First-principles data

Compound; Symmetry; Case; Theory; Result; measured
LiCl(100)/CoF2(100) interface; -; -; r²SCAN+rVV10; "work of separation per unit area 0.309 J m-2; closest atomic contact across the interface 1.92 Å; interfacial dipole -0.124 eV"; -
Fm-3m BaF2(111) on Cm ScAl3N4(010) [wurtzite (11-20)]; -; -; r²SCAN+rVV10 with HSE06 band edges; "hole barrier from BaF2 into ScAl3N4 -4.39 eV; electron barrier from ScAl3N4 into BaF2 -0.596 eV"; -
LiBr(100)/AlAs(110) interface; -; -; r²SCAN+rVV10 with HSE06 band edges; "hole barrier from LiBr into AlAs -3.12 eV; electron barrier from AlAs into LiBr 1.03 eV"; -
Ga2ZnGeP4; I-4; (100) facet; DFT (r2SCAN); γ_surf 1.04 J m-2; -
rhombohedral barium titanate; R3m; -; DFT (r2SCAN); mean atomic volume 13.0 A^3/atom; volume 12.84 Å³/atom (diffraction)
Ga0.625In0.375As/Al0.375In0.625P heterojunction, (001) orientation, at the in-plane lattice constant of Ga0.625In0.375As; -; -; HSE06 + spin-orbit coupling; "electron barrier from Ga0.625In0.375As into Al0.375In0.625P 0.765 eV; hole barrier from Ga0.625In0.375As into Al0.375In0.625P 0.577 eV; theoretical band gap of Ga0.625In0.375As 0.743 eV; theoretical band gap of Al0.375In0.625P 2.08 eV"; -
AlP/GaAs0.125P0.625Sb0.25 heterojunction, (001) orientation, at the in-plane lattice constant of GaP; -; -; HSE06 + spin-orbit coupling; "electron barrier from AlP into GaAs0.125P0.625Sb0.25 0.437 eV; hole barrier from AlP into GaAs0.125P0.625Sb0.25 -1.45 eV; theoretical band gap of AlP 2.20 eV; theoretical band gap of GaAs0.125P0.625Sb0.25 1.19 eV"; -
Cu(111) on Mo2N(101) (anti-anatase structure); -; -; r²SCAN+rVV10; "interface separation energy 2.74 J m-2; adhesion energy Wad (capped at twice the metal's surface energy) 2.74 J m-2; wetting angle θ 61.3 deg; interfacial distance 1.77 Å"; -